Simulation summary

compound & symmetry & system & theory & remark & result & measured \\
\hline
Mo$_2$N & I4$_1$/amd, No. 141 & (101) slab & r2SCAN meta-GGA & - & surface energy per unit area 2.31 J/m² & - \\
ordered In$_{0.25}$Al$_{0.75}$P & Pmn2$_1$, No. 31 & - & HSE06 hybrid DFT & - & computed minimum direct band gap 2.59 eV; computed band gap including spin-orbit coupling 2.41 eV; theoretical density 3.06 g/cm^3; E$_{hull}$ (compound itself excluded from the hull) 7 meV per atom & - \\
CdCaO$_2$ & R-3m, No. 166 & - & HSE06 hybrid DFT & - & computed minimum direct band gap 3.92 eV & Cd0.5Ca0.5O (alloy, Fm-3m): optical gap 2.83 eV \\
Ni$_{12}$B$_3$P & Pm, No. 6 & (100) slab, no spin & DFT (PBEsol) & - & surface energy per unit area 2.56 J/m² & - \\
Sn$_3$As$_4$ & P-43m, No. 215 & temperature: 300 & r2SCAN meta-GGA & - & κ$_L$,c(300 K) from DFT (r2SCAN) + phonon BTE 9.81 W/m·K & - \\
HgCs$_2$SiTe$_4$ & C2/c, No. 15 & - & HSE06 hybrid DFT & - & computed band gap 1.65 eV & - \\
Sn5PoTe4 & I4/m & - & r²SCAN+rVV10 & - & incompressibility 46 GPa & - \\
Ru$_5$Zn$_2$Te$_{12}$ & Pmn2$_1$, No. 31 & - & r²SCAN+rVV10 & - & ΔE$_f$ -0.39 eV atom⁻¹ & - \\
SiO$_2$ & Cc, No. 9 & (110) slab & DFT (PBEsol) & may be polar & surface energy per unit area 1.90 J/m² & SiO2 (amorphous): mean surface energy 0.27 J/m² (surface enthalpy) \\
CuAuAs2Te2 & Cc & - & r2SCAN meta-GGA & - & magnetic moment per atom 0.00 μB/atom & - \\
TlAlO2 & Ima2 & - & r²SCAN+rVV10 & - & theoretical density 7.41 g/cm^3; E$_{hull}$ (compound itself excluded from the hull) 2 meV per atom; atomisation energy per atom 5.30 eV atom⁻¹ & - \\
Pd$_2$Mn & Immm, No. 71 & compare: structure & PBEsol against the same structure relaxed again & - & ΔE (PBEsol) with respect to the trial's reported lower-lying structure 33 meV per atom & - \\
RuCa$_4$Si & P4/nmm, No. 129 & wavelength: 633, thickness: 10 & DFT (PBEsol) & - & CIELAB yellow-blue coordinate b* 10; metric chroma (C*) 10; flat-surface absorptance averaged over the solar spectrum 42 %; daylight transmittance at a film thickness of 10 nm 53 %; bandwidth of hyperbolic dispersion 0.00 eV; polarization contrast in reflectance at 633 nm 11 points & - \\
Al$_6$ZnCa$_3$O$_{13}$ & R3m, No. 160 & - & r²SCAN, at 300 K with vibrations & - & equilibrium volume at 300 K (r2SCAN + phonons) 14.20 Å³ per atom & - \\
CuCd2AlTe4 & I-4 & - & r²SCAN+rVV10 & - & magnetic moment per atom 0.00 μB/atom & - \\
Ba2HgMoO6 & I4/m & - & r²SCANh & - & volume 14.8 Å³ per atom & - \\
MoRe2B6 & Cmcm & - & r2SCAN meta-GGA & - & incompressibility 335 GPa & - \\
IrYH$_6$ & F-43m, No. 216 & - & r2SCAN meta-GGA & - & theoretical density 5.94 g/cm^3; E$_{hull}$ (compound itself excluded from the hull) -103 meV per atom; atomisation energy per atom 3.74 eV atom⁻¹ & - \\
GeSeS & P4$_2$mc, No. 105 & - & vdW-DF-cx & - & magnetic moment per atom 0.00 μB/atom & - \\
GaAgMg & Pnma, No. 62 & - & r2SCAN meta-GGA & - & elastic shear modulus 28 GPa; modulus of elasticity 75 GPa & - \\
As$_2$O$_2$S & P1, No. 1 & - & Meep, on r²SCAN+rVV10 with the gap of HSE06 & - & ER of the wire-grid polarizer (WGP) at 193 nm 48.7 dB; wire-grid polarizer transmittance at 193 nm 27 % & - \\
Mo$_4$Ga$_3$Se$_{10}$S & P3, No. 143 & - & MPB, on r²SCAN+rVV10 with the gap of HSE06 & - & minimum waveguide pitch (two guides, λ = 1550 nm) 996 nm & - \\
Sc$_2$Si$_4$O$_{11}$ & C222$_1$, No. 20 & - & r2SCAN meta-GGA & - & computed band gap 5.07 eV & - \\
BeSiN$_2$ & P-42c, No. 112 & (111) slab & r²SCAN+rVV10 & may be polar & surface energy per unit area 3.71 J/m² & - \\
Nd4Cd15S21 & P31m & - & r2SCAN meta-GGA & - & theoretical density 4.61 g/cm^3; E$_{hull}$ (compound itself excluded from the hull) 54 meV per atom & - \\
MoTlO$_4$ & P-3m1, No. 164 & - & DFT (PBEsol) & - & ΔE$_f$ -1.58 eV atom⁻¹ & - \\
Ga$_5$Au$_3$Sc$_2$ & Cmc2$_1$, No. 36 & - & r2SCAN meta-GGA & - & magnetic moment per atom 0.00 μB/atom & - \\
K$_8$CsBr & I4/mmm, No. 139 & (001) slab & r²SCAN+rVV10 & - & surface energy per unit area 0.11 J/m² & - \\
ZnHgMg$_2$Sb$_4$ & Pc, No. 7 & (010) slab & r2SCAN meta-GGA & - & surface energy per unit area 0.34 J/m² & - \\
La$_2$TeBr$_2$ & R-3m, No. 166 & - & r²SCAN+rVV10 & - & elastic shear modulus 11 GPa; modulus of elasticity 29 GPa & - \\
CdSn2I6 & R-3 & - & r²SCAN+rVV10 & - & volume 39.2 Å³ per atom & - \\
In$_3$CsF$_6$ & Fm-3m, No. 225 & (331) slab & r²SCAN+rVV10 & - & surface energy per unit area 0.11 J/m² & - \\